DFT results

In the lab, Pt (Fm-3m) shows a volume of 15.09 Å³/atom (diffraction). Calculations on Pt with DFT-PBEsol yield a V/N of 15.1 Å3/atom. Calculations on Mo2 S1 Se3 in P3m1, trigonal (-1.5% biaxial strain in the (0001) plane) with HSE06@PBE yield a computed E_gap of 1.29 eV. Calculations on Pb6S5Se in C2/m (+1.6% uniaxial strain along [100]) with DFT-PBEsol yield a ΔE vs. the undeformed cell of 1.279 meV atom⁻¹ and an applied uniaxial stress (σ > 0 for tension) of 1.008 GPa. With optB86b-vdW+U, we obtain for C1 Cu1 N1 O1 in Cmcm, orthorhombic a harmonic average of the effective mass of holes over crystal directions of 1.187 m_0.